Computed values

With CHGNet 0.3.0 (machine-learned potential), we obtain for VMnN in I41md (+4.5% uniaxial strain along [100]) a V/N of 10.5 A^3/atom. With PBE, we obtain for TiSi in F4̄3m, no. 216 (at 12 GPa) a V/N of 20.9 A^3/atom. With PET-OMat-S (machine-learned potential), we obtain for PtNi₃Si₄ in Pm, no. 6 a V/N of 13.0 A^3/atom. With PBE, we obtain for ordered Sn₀.₃₇₅Si₀.₆₂₅ in C2/c, no. 15 (-1.2% uniaxial strain along [100]) a V/N of 25.6 A^3/atom. Calculations on Nb2C in P-3m1 (-0.75% uniaxial strain along [11-20]) with PET-OMAD-S (machine-learned potential) yield a V/N of 13.8 A^3/atom. With PET-OMat-S (machine-learned potential), we obtain for 15R-ZnS in R3m a V/N of 20.2 A^3/atom. In the lab, ZnS (R3m) shows a volume of 19.85 Å³/atom (15-layer polytype, diffraction). Calculations on FeCo₃ in Pm3̄m, no. 221 with PBE yield a V/N of 11.1 A^3/atom. With PBE, we obtain for ErCr₆Pb₆ in Cmmm, no. 65 a V/N of 21.4 A^3/atom. With PET-OMat-S (machine-learned potential), we obtain for TaMoO₄ in I4₁md, no. 109 (remark: doubtful: it relaxed to a cell whose proportions differ from the given one's by over 8%) a V/N of 12.4 A^3/atom. With PET-MAD-S 1.6 (machine-learned potential), we obtain for LaIr2Si2 in P4/nmm (-1% uniaxial strain along [001]) a V/N of 17.6 A^3/atom. In the lab, unstrained LaIr2Si2 (I4/mmm) shows a volume of 17.18 Å³/atom (diffraction). Calculations on CoRu₃Si₈ in Pm3̄m, no. 221 with r2SCAN yield a V/N of 14.3 A^3/atom. Calculations on Mo3ReS8 in Pmm2 with GFN1-xTB (tight binding) (remark: doubtful: it relaxed to a cell whose proportions differ from the given one's by over 8%) yield a V/N of 17.7 A^3/atom.